Formula  Space group  Case  Theory  Remark  Cell volume per atom [Å³/atom]  expt.
monoclinic Fr<sub>2</sub>Cs<sub>3</sub>RbH<sub>6</sub>  Cm  -  DFT (PBEsol)  -  30  -
rhombohedral RbYIn<sub>2</sub>F<sub>6</sub>  R3  -  DFT (PBEsol)  doubtful  21  -
trigonal Hf<sub>3</sub>S<sub>2</sub>Se<sub>3</sub>Te  P3m1  (0001) biaxial strain, ε = -2.4%  DFT-LDA  -  22  -
tetragonal Be<sub>2</sub>SSe  P-4m2  P = 4 GPa  DFT-LDA  -  14  -
rhombohedral Cu<sub>2</sub>SnBr<sub>6</sub>  R-3  P = 8 GPa  PET-MAD-S 1.6+D3(BJ) (machine-learned potential)  -  21  -
double perovskite barium calcium tungsten oxide  Fm-3m  -  r2SCAN meta-GGA  -  15  Ba2CaWO6 (I4/m): volume = 14.76 Å³/atom (diffraction)
rhombohedral CsGaS<sub>2</sub>  R-3m  -  PET-MAD-S 1.6 (machine-learned potential)  -  24  CsGaS2 (C2/c): volume = 30.83 Å³/atom (diffraction)
Li2CdSnS3Se  Cm  -  HSE06 hybrid DFT  -  24  -
tetragonal strontium thioaluminate (SrAl<sub>2</sub>S<sub>4</sub>)  I422  -  DFT (PBEsol)  -  23  -
orthorhombic Mg<sub>5</sub>SSe<sub>4</sub>  Immm  under uniaxial strain of +2.4% in the [010] direction  PET-OMat-S (machine-learned potential)  -  21  -
chalcopyrite cadmium silicon diphosphide  -  -  HSEsol  -  21  -
orthorhombic Nb<sub>4</sub>Ni  Fmmm  P = 12 GPa  DFT (PBEsol)  -  15  -
cubic CuZn<sub>3</sub>Te<sub>4</sub>  P-43m  (110) biaxial strain, ε = +2%  MACE-MPA-0 (machine-learned potential)  -  30  -
orthorhombic In<sub>2</sub>Al<sub>3</sub>As<sub>3</sub>Bi<sub>2</sub>  Imm2  -  DFT (PBEsol)  -  28  -
Y2HfP3  P-3m1  -  BEEF-vdW  -  21  -
tetragonal CsZnTlCl<sub>4</sub>  I4mm  -  r2SCAN meta-GGA  -  30  -
Cd4Zn3S5Te2  R3m  -0.5% biaxial strain in the (0001) plane  r2SCAN meta-GGA  -  25  -
Ta4W4CuRu  Cmmm  -  DFT (PBEsol)  -  16  -
monoclinic La<sub>2</sub>AgAuIn<sub>2</sub>Ga<sub>4</sub>  C2  -  r2SCAN+SOC  -  22  -
hexagonal ZrTiSi  P-62m  -  mBEEF  -  17  -
rhombohedral InGaPSb  R3m  under uniaxial strain of +1.2% in the [0001] direction  DFT (PBEsol)  -  27  -
tetragonal Cs<sub>2</sub>InCl<sub>5</sub>  I4mm  -  DFT (PBEsol)  -  35  -
ZnO  R3m  -  DFT (PBEsol)  -  12  ZnO (P63mc): volume = 11.90 Å³/atom (298 K, diffraction)
monoclinic Ti<sub>2</sub>CdCl<sub>4</sub>  C2/m  P = 2 GPa  DFT-LDA  -  21  -